According to SevenNet-l3i5+D3(BJ) (machine-learned potential), Al₃P₂As (P3m1, trigonal) (uniaxially strained by +0.5% along [0001]) has a cell volume per atom of 21.0 Å³ per atom. According to DFT-PBEsol, InGa₅As₃Sb₃ (Cm, monoclinic) has a shortest bond length from Ga to its first coordination sphere of 2.443 Å and a longest center-to-vertex distance in the Ga coordination polyhedron of 2.679 Å. According to PET-OMat-S+D3(BJ) (machine-learned potential), ordered Hf₀.₅Zr₀.₅Se₂ (P3̄m1, trigonal) (+2.25% equibiaxial strain in (0001)) has an elastic strain energy of 10.01 meV/atom and an average in-plane stress (tensile positive) of 2.821 GPa. According to vdW-DF-cx, TiVCl₆ (P3̄1m, trigonal) (uniaxially strained by +0.8% along [0001]) has a total magnetic moment per atom of 0.25 Bohr magnetons per atom. According to GFN1-xTB (tight binding), InGaAlP₃ (Imm2, orthorhombic) has a B_0 of 72 GPa. At the PET-OMat-S (machine-learned potential) level, ordered Sn₀.₇₅Si₀.₂₅C (P4̄3m, cubic) (+1% equibiaxial strain in (001)) shows a cell volume per atom of 14.9 Å³ per atom. According to SevenNet-0 (machine-learned potential), CaSrSn₂O₆ (P4/mmm, tetragonal) has a B_0 of 143 GPa. At the PBE+rVV10L level, a 2D sheet of In₂Te₂S shows a WF of 5.25 eV. At the Vashishta (force field) level, 15R-carborundum (R3m, rhombohedral) (+2.4% (0001) biaxial strain, out-of-plane dimension fixed) shows an elastic strain energy of 18.32 meV/atom and an average in-plane stress (tensile positive) of 10.95 GPa. At the DFT-r2SCAN level, InSb (C2/m) shows a cell volume per atom of 27.1 Å³ per atom. As measured, InSb (F-43m) has a volume of 34.12 Å³/atom (diffraction). According to PBE+U, RbCo2F7 (Cmmm) has a cell volume per atom of 13.4 Å³ per atom. According to revPBE, PbZrO3 (Pm-3m) (remark: doubtful) has an orientationally averaged effective hole mass (harmonic average) of 0.469 m0. At the revPBE level, rock-salt tantalum(IV) carbide shows a density of states within about 0.2 eV of the Fermi energy of 0.323 states/eV per atom and an average Fermi velocity of 9.453 10⁵ m/s. At the DFT-PBEsol level, ordered Si₀.₅Ge₀.₅ (P3̄m1, trigonal) (-2.4% equibiaxial strain in (0001)) shows an elastic strain energy of 16.52 meV/atom and an average in-plane stress (tensile positive) of -5.221 GPa. According to RPBE, LuFe₄P₁₂ (Im3̄, cubic) (remark: doubtful) has a density of states within about 0.4 eV of the Fermi energy of 0.267 states/eV per atom. At the GFN1-xTB (tight binding) level, ordered Hf₀.₂Ti₀.₈N (R3̄m, rhombohedral) shows a cell volume per atom of 9.4 Å³ per atom. At the PET-MAD-S 1.6+D3(BJ) (machine-learned potential) level, ZrSnS₄ (P2/m, monoclinic) (under 2 GPa) shows a cell volume per atom of 21.7 Å³ per atom. At the optB88-vdW level, GeBiSbSe₄ (I4̄m2, tetragonal) shows a cell volume per atom of 28.5 Å³ per atom. According to DFT-PBE, Ti2HgN2 (P4mm) has a cell volume per atom of 17.2 Å³ per atom. At the DFT-PBEsol level, cubic Laves phase HfV₂ shows a N(E_F) of 2.117 states/eV per atom. According to PET-OMAD-S (machine-learned potential), hcp elemental magnesium (P6₃/mmc, hexagonal) (+2% equibiaxial strain in (0001)) has a softest optical mode frequency at q = 0 (negative if unstable) of 129.4 cm^-1. According to RPBE, anti-K2NiF4-type Sr₄Sb₂O has a B_0 of 40 GPa. At the DFT-HSE06 level, a 2D sheet of PbSnO₂ shows a calculated minimum direct band gap of 3.423 eV. According to PET-OMAD-S (machine-learned potential), epsilon-Cu₃Sn (Pmmn, orthorhombic) (uniaxially strained by -3% along [001]) has an elastic strain energy of 3.255 meV/atom and a tension-positive uniaxial stress of -2.583 GPa.